First-principles data

Task: estimate the r2SCAN+SOC result for rhombohedral CaSn₂Bi₂ [R3̄m, #166].
Answer: density of states within about 0.2 eV of the Fermi level 0.101 states/eV per atom

Q: What does DFT-PBEsol give for trigonal CaMnZnF₆ [P312, #149]?
A: The net magnetic moment is 0.56 μB per atom.

Q: What does EV93 give for B20 MnSi [P213] (+1% uniaxial strain along [001])?
A: The density of states within about 0.2 eV of the Fermi level is 0.524 states/eV per atom, the spin polarisation near the Fermi level is -67.89 % and the largest spin moment on one atom is 1.074 μB.
In experiments on unstrained MnSi (B20, P213), the ordered moment is 0.4 μB (for Mn, approximate, helical ordered state).

Task: estimate the DFT-r2SCAN result for orthorhombic EuAu [Cmcm, #63] (remark: doubtful: the average over energy may be far from the value at the Fermi level itself, and can even change the other way).
Answer: density of states within about 0.2 eV of the Fermi level 1.180 states/eV per atom

Task: estimate the DFT-PBEsol result for Li3AsSSe3 [Cm].
Answer: mean electron effective mass 0.89 electron masses

Q: What does DFT-r2SCAN give for tetragonal HfMnSb [P4/nmm, #129]?
A: The volume is 18.6 Å³ per atom.

Task: estimate the SevenNet-0+D3(BJ) (machine-learned potential) result for monoclinic C₂N₄O₄Se₃ [C2/c, #15].
Answer: formation energy 0.24 eV per atom

Task: estimate the DFT-PBEsol result for orthorhombic Co₆Sn₅Al [Cmmm, #65] (spin polarisation off).
Answer: density of states within about 0.4 eV of the Fermi level 0.957 states/eV per atom and energy relative to the ferromagnetic start 28.81 meV per Co atom

Task: estimate the LAK result for orthorhombic CsSr₂BiO₅ [Immm, #71] (remark: doubtful).
Answer: hole mass (harmonic mean over directions) 1.959 m_e

Q: What does r2SCANh give for α-magnesium pyrovanadate [P2₁/c, #14] ([010] axis strained by -3%, remaining dimensions unchanged)?
A: The theoretical smallest direct gap is 4.575 eV, the energy relative to the unstrained cell is 6.315 meV/atom and the uniaxial stress, positive in tension is -5.879 GPa.

Task: estimate the DFT-PBEsol result for NpN2 [Fm-3m].
Answer: lattice constant a 5.165 Å, density 12.78 g/cm³ and mean distance to the nearest neighbour 2.237 Å
In experiments on NpN2 (Fm-3m), a = 5.324 Å (298 K, diffraction).

Q: What does DFT-r2SCAN give for rhombohedral In₄Al₃P₅As₂ [R3m, #160] (uniaxial strain ∥ [112̄0]: +1%)?
A: The theoretical band gap is 1.33 eV.

Task: estimate the LDA (VWN) result for Sb3S2 [I4/mmm].
Answer: density of states within about 0.2 eV of the Fermi level 0.526 states/eV per atom

Q: What does DFT-r2SCAN give for monoclinic Ta₃WAs₄ [Cm, #8]?
A: The volume is 17.5 Å³ per atom.

Q: What does DFT-r2SCAN give for rhombohedral Ir₃Ni₂ [R3̄m, #166]?
A: The density is 17.66 g/cm³, the mean distance to the nearest neighbour is 2.584 Å, the lattice constant a is 2.675 Å, the lattice constant c is 31.58 Å and the mean distance from the Ni site to its 12 nearest neighbours is 2.630 Å.

Task: estimate the PET-OMAD-S (machine-learned potential) result for hexagonal tantalum digermanide (TaGe₂) [P6₂22, #180].
Answer: formation energy -0.32 eV per atom

Task: estimate the HSE12s result for cubic Li₂RhGa [F4̄3m, #216] (+2.4% (001) biaxial strain) (remark: doubtful).
Answer: energy relative to the unstrained cell 2.260 meV/atom

Q: What does rVV10 give for C7H5IO2 [P21] (at 3 GPa)?
A: The volume is 10.2 Å³ per atom.
In experiments on C7H5IO2 (P21) at ambient pressure, the volume is 11.98 Å³/atom (153 K, diffraction).

Task: estimate the DFT-r2SCAN result for VPd7Ge2 [I4/mmm].
Answer: formation energy -0.41 eV per atom

Task: estimate the DFT-HSE06 result for monoclinic SnGeSSe [Pm, #6] ([100], [001] shear strain component = +0.75%).
Answer: theoretical smallest direct gap 1.004 eV and hole mass (harmonic mean over directions) 0.748 m_e

Task: estimate the AM05 result for CrPt2Cd [P4/mmm].
Answer: density of states within about 0.4 eV of the Fermi level 0.779 states/eV per atom and largest spin moment on one atom 2.346 μB

Q: What does optPBE-vdW give for tetragonal Ti₃Ru₂Ir [I4/mmm, #139] (+2.4% biaxial (001) strain at constant perpendicular cell length)?
A: The density of states within about 0.4 eV of the Fermi level is 1.027 states/eV per atom.

Task: estimate the DFT (LDA) result for BaSnCuSe3 [P21/m] (remark: doubtful: it includes the strain energy of another functional's geometry).
Answer: formation energy -0.90 eV per atom

Task: estimate the DFT-r2SCAN result for rhombohedral Ni₃Pb₄ [R3̄m, #166].
Answer: density 11.59 g/cm³, mean distance to the nearest neighbour 2.627 Å, lattice constant a 4.240 Å, lattice constant c 27.74 Å and mean distance from the Pb site to its first shell of neighbours 2.863 Å

Task: estimate the DFT-r2SCAN result for tetragonal Pb₂Hg₂ZnTe₅ [I4̄m2, #119].
Answer: theoretical smallest direct gap 0.925 eV

Task: estimate the DFT-r2SCAN result for monoclinic Cu₄PbSiS₄Se₂ [Cm, #8] (-2.4% (001) biaxial strain).
Answer: theoretical band gap 0.00 eV

Task: estimate the DFT-PBEsol result for hexagonal Hf₆Bi₂As [P6̄2m, #189] (in the Hf₆Sb₂As lattice).
Answer: elastic constant C33 186.1 GPa, elastic constant C44 72.20 GPa, Poisson's ratio (Hill average) 0.337, longitudinal speed of sound in a polycrystal 3.890 km/s, transverse speed of sound in a polycrystal 1.929 km/s and elastic Debye temperature 236.0 K

Q: What does DFT (LDA) give for cubic LiHfRhSn [F4̄3m, #216]?
A: The mean electron effective mass is 2.83 electron masses.

Task: estimate the SCAN+rVV10 result for HfTaNbWSi2 [Amm2].
Answer: density of states within about 0.4 eV of the Fermi level 0.596 states/eV per atom

Task: estimate the DFT-r2SCAN result for orthorhombic Sn₄S₃Te [Amm2, #38] (-0.8% (100) biaxial strain).
Answer: theoretical band gap 0.00 eV

Task: estimate the PET-OMat-S (machine-learned potential) result for trigonal LaMnSbO₆ [P312, #149] (under 9 GPa).
Answer: volume 12.8 Å³ per atom

Task: estimate the AM05 result for cubic InGe [F4̄3m, #216].
Answer: volume 29.0 Å³ per atom